{"formula": "GaIn2ScN4", "sg": "P3m1", "case": "pressurized to 7.5 GPa", "xc": "PBEsol", "calculated band gap [eV]": 0.97}
{"formula": "InNiAu2", "sg": "Pmmm", "xc": "PBE", "remark": "without LO-TO splitting", "highest zone-center phonon [cm-1]": 181}
{"formula": "PbSnCs2Cl3Br3", "sg": "Pm", "xc": "LAK", "hole mass (harmonic mean over directions) [m_e]": 0.240}
{"formula": "TiGe", "sg": "F-43m", "xc": "PET-OMAD-S (machine-learned potential)", "remark": "doubtful: the cell is unstable against strain in DFT", "elastic constant C11 [GPa]": 54.10, "elastic constant C12 [GPa]": 66.89, "elastic constant C44 [GPa]": -14.43}
{"formula": "ferruccite (NaBF4)", "case": "(100) in-plane biaxial strain of -0.5%", "xc": "SevenNet-0+D3(BJ) (machine-learned potential)", "volume [Å³/atom]": 11.9, "observed": "unstrained NaBF4 (Cmcm): volume = 12.11 Å³/atom (diffraction)"}
{"formula": "VZrCaSrO6", "sg": "Pmmm", "xc": "PBEsol", "magnetic moment [μB/atom]": 0.10}
{"formula": "Ga2O3", "sg": "C2/c", "case": "at the lattice parameters of Al2O3", "xc": "PBEsol", "lowest optical phonon at the zone centre (negative if imaginary) [cm⁻¹]": 103.6, "mean electronic relative permittivity": 3.477, "long-wavelength refractive index (mean over directions)": 1.865, "observed": "unstrained Ga2O3 (β, C2/m): electronic permittivity = 3.57, refractive index = 1.95 (at 589 nm)"}
{"formula": "eta2-CuAl", "xc": "PBE", "formation energy [eV/atom]": -0.22, "observed": "formation enthalpy = -9.8 kcal/mol (298 K)"}
{"formula": "MoW2N3", "sg": "Amm2", "xc": "PBEsol", "density of states within about 0.2 eV of the Fermi level [states/eV per atom]": 0.531}
{"formula": "RuAl2", "sg": "Fddd", "xc": "HSEsol", "calculated band gap [eV]": 0.58, "observed": "band gap = 0.3 eV (polycrystal, 95% dense, Arrhenius fit of resistivity above 500 K)"}
{"formula": "FeO", "sg": "Fm-3m", "case": "+2.4% (111) biaxial strain, out-of-plane dimension fixed", "xc": "PBEsol", "magnetic moment [μB/atom]": 2.00}
{"formula": "Ge3Si3N8", "sg": "R3", "case": "(0001) in-plane biaxial strain of -2.4%", "xc": "PBE", "lattice constant a [Å]": 9.210, "lattice constant c [Å]": 5.868, "density [g/cm³]": 4.787, "mean distance to the nearest neighbour [Å]": 1.754, "shortest distance from Si to its first shell of neighbours [Å]": 1.727, "longest distance from Si to its first shell of neighbours [Å]": 1.765}
{"formula": "hcp Y", "sg": "P6_3/mmc", "case": "(0001) in-plane biaxial strain of +2.4%", "xc": "MEAM (force field)", "energy relative to the unstrained cell [meV/atom]": 9.624, "mean in-plane stress, positive in tension [GPa]": 1.860}
{"formula": "Zn2SSe", "sg": "P-4m2", "xc": "PBEsol+U", "remark": "without LO-TO splitting", "highest zone-center phonon [cm-1]": 287}
{"formula": "CdGe2Cl6", "sg": "P-3m1", "xc": "rev-vdW-DF2", "remark": "doubtful", "hole mass (harmonic mean over directions) [m_e]": 2.333}
{"formula": "In2PAs", "sg": "P-4m2", "case": "uniaxial strain ∥ [001]: +3%", "xc": "PBEsol", "remark": "without LO-TO splitting", "highest zone-center phonon [cm-1]": 289}
{"formula": "Zn6S2Se3Te", "sg": "P3m1", "xc": "LDA", "hole mass (harmonic mean over directions) [m_e]": 0.259, "shear modulus (Hill average) [GPa]": 30.87, "Young's modulus (Hill average) [GPa]": 80.93, "elastic constant C11 [GPa]": 114.7, "elastic constant C12 [GPa]": 53.01}
{"formula": "Al4Mo6Nb5Ta", "sg": "C2", "case": "+2.4% (001) biaxial strain, out-of-plane dimension fixed", "xc": "vdW-DF", "calculated band gap [eV]": 0.00}
{"formula": "AgCsO", "sg": "I4/mmm", "case": "+1.5% strain along the [100] axis, no transverse cell relaxation", "xc": "PBEsol", "energy relative to the unstrained cell [meV/atom]": 0.577, "uniaxial stress, positive in tension [GPa]": 0.609}
{"formula": "ZrHfO4", "sg": "Pc", "case": "+2% strain along the [010] axis, no transverse cell relaxation", "xc": "HSE06@PBE", "calculated band gap [eV]": 5.84}
{"formula": "Mg4GeSiO8", "sg": "F-43m", "xc": "r2SCAN", "formation energy [eV/atom]": -2.79}
{"formula": "Ag2TaW", "sg": "Imm2", "case": "pressurized to 12 GPa", "xc": "PBE", "remark": "doubtful: the cells may differ in a second way, such as a distortion that only some of them made, so their differences needn't come from the stated change", "density of states within about 0.2 eV of the Fermi level [states/eV per atom]": 0.788, "mean Fermi velocity [10⁵ m/s]": 3.641}
{"formula": "VNbO5", "sg": "Cm", "xc": "HSE06", "calculated smallest direct gap [eV]": 3.494}
{"formula": "BiAgCl4", "case": "nanosheet", "xc": "PBEsol", "calculated band gap [eV]": 1.64}